DFT results

When Rb2SnI6 (Fm-3m) is measured, the volume is 43.36 Å³/atom (diffraction). We ran r²SCAN+rVV10 on Rb2SnI6 (P21/c) and found that its volume is 41.8 Å^3/atom. We ran vdW-DF3-opt2 on LuBiSe3 (Cmc21) and found that its volume is 27.6 Å^3/atom. We ran r²SCAN+rVV10 on Mn3Br4Cl4 (C2/m) and found that its volume is 25.3 Å^3/atom. We ran r²SCAN on Fe4Co4Rh (P4/mbm, #127) and found that its volume is 11.8 Å^3/atom. In experiments on AgCrS2 (R3m), the volume is 18.11 Å³/atom (diffraction). We ran r²SCAN on AgCrS2 (R-3m, #166) and found that its volume is 19.6 Å^3/atom. We ran r²SCAN on YbCuAs (P63/mmc, #194) (NSP calculation) and found that its volume is 19.1 Å^3/atom. When Th3C2S2 (R-3m, #166) is calculated with r²SCAN+rVV10, the volume is 23.3 Å^3/atom. When Cs2Sn2S5 (C2, #5) is calculated with r²SCAN+rVV10, the volume is 30.7 Å^3/atom. We ran r²SCAN+rVV10 on Sb2Te2S (P21/m, #11) and found that its volume is 31.8 Å^3/atom. When LaZnGe (P63/mmc, #194) is calculated with GGA-PBE, the volume is 23.4 Å^3/atom. When V2PtB2 (Cmmm) is calculated with r²SCAN, the volume is 10.4 Å^3/atom. We ran r²SCAN on orthorhombic Ti3Sn (NSP calculation) and found that its volume is 17.9 Å^3/atom. When CuMn2O4 (Fd-3m) is measured, the volume is 10.25 Å³/atom (diffraction). When CuMn2O4 (Imma, #74) is calculated with r²SCAN+U, the volume is 10.7 Å^3/atom. We ran r²SCAN+rVV10 on KOsCl6 (C2/m, #12) and found that its volume is 27.5 Å^3/atom. We ran r²SCAN on K2Ba4W2O11 (P1, #1) and found that its volume is 17.5 Å^3/atom. We ran r²SCAN on Li5In4 (P-3m1, #164) and found that its volume is 19.3 Å^3/atom. As measured, CsAgO (I4/m) has a volume of 27.01 Å³/atom (diffraction). We ran r²SCAN on CsAgO (P-6m2, #187) and found that its volume is 27.1 Å^3/atom. We ran GGA-PBE on La2IrSi3 (P6/mmm, #191) and found that its volume is 21.7 Å^3/atom. We ran r²SCAN+U on LiMnF4 (I41md, #109) and found that its volume is 11.1 Å^3/atom. We ran r²SCAN on LiEuMgF5 (Amm2, #38) and found that its volume is 11.4 Å^3/atom. We ran r²SCAN+rVV10 on AcTh2H6 (I4/mmm, #139) and found that its volume is 14.6 Å^3/atom. When CaCr4Al8 (I4/mmm, #139) is calculated with r²SCAN, the volume is 16.6 Å^3/atom. We ran r²SCAN on GdOF (Cmcm, #63) and found that its volume is 16.3 Å^3/atom. Measurements on AlN (P63mc) find a volume of 10.43 Å³/atom (diffraction). We ran r²SCAN on AlN (P42/mnm) and found that its volume is 10.8 Å^3/atom. We ran r²SCAN on NaTm(SO4)2 (P21/m, #11) and found that its volume is 12.4 Å^3/atom. When Bi2ScO4Br (P4/mmm, #123) is calculated with vdW-DF-cx, the volume is 16.1 Å^3/atom. We ran HSEsol on BaGa2GeS6 (P1, #1) and found that its volume is 22.8 Å^3/atom. We ran r²SCAN on Ga5Al(BO3)6 (P-1) and found that its volume is 8.5 Å^3/atom. When Ba2Cd3Al (Pmc21, #26) is calculated with r²SCAN+rVV10, the volume is 30.2 Å^3/atom. We ran r²SCAN on LiAlSiI8 (P213, #198) and found that its volume is 44.2 Å^3/atom. We ran r²SCAN+rVV10 on Cs2SrCaBi2 (Pccm, #49) and found that its volume is 46.8 Å^3/atom. When ScVO4 (I41/amd) is measured, the volume is 11.79 Å³/atom (296 K, diffraction). We ran r²SCAN+U on ScVO4 (Cmcm, #63) and found that its volume is 13.0 Å^3/atom.